Computed values

* monoclinic ZrO2 (P21/c), (010) surface, 10.4 Å film: r2SCAN+rVV10 IP 3.76 eV
* Sn4S7Se (No. 156), point defect Cl_S (site 7 of 7), 1/21 substitution: LDA (remark: doubtful: it includes the strain energy of another functional's geometry) substitutional energy -0.29 eV
* TiSi (No. 65), neutral point defect v_Ti, Si-rich environment, 32 atoms per supercell: PBE ΔEf 0.54 eV
* LiNbS3 (No. 161), (11-20) slab, film 12.6 angstroms in thickness: PBEsol EA 5.19 eV
* Pb6S3SeTe2 (No. 12), (100) slab, film 19.8 angstroms in thickness: PBE average distance from each atom to its closest neighbor 2.936 Å, film thickness (nucleus to nucleus) 17.92 Å, shortest interatomic contact 2.692 Å
* Ta2Mo (No. 69), (001) slab, film 20.4 angstroms in thickness: PBE average distance from each atom to its closest neighbor 2.716 Å, film thickness (nucleus to nucleus) 17.87 Å, shortest interatomic contact 2.676 Å
* rhombohedral GeSe, 2D sheet, 5-layer stack: optB88-vdW (remark: doubtful) work function φ 5.32 eV [lab value: GeSe (Pnma): work function = 5.27 eV (photoemission)]
* hcp Fe, (10-11) slab, film 5.6 angstroms in thickness: MEAM (force field) specific surface energy 2.28 J m-2 [lab value: Fe (Im-3m): mean surface energy = 2.1 J/m² (generally measured just below the melting point)]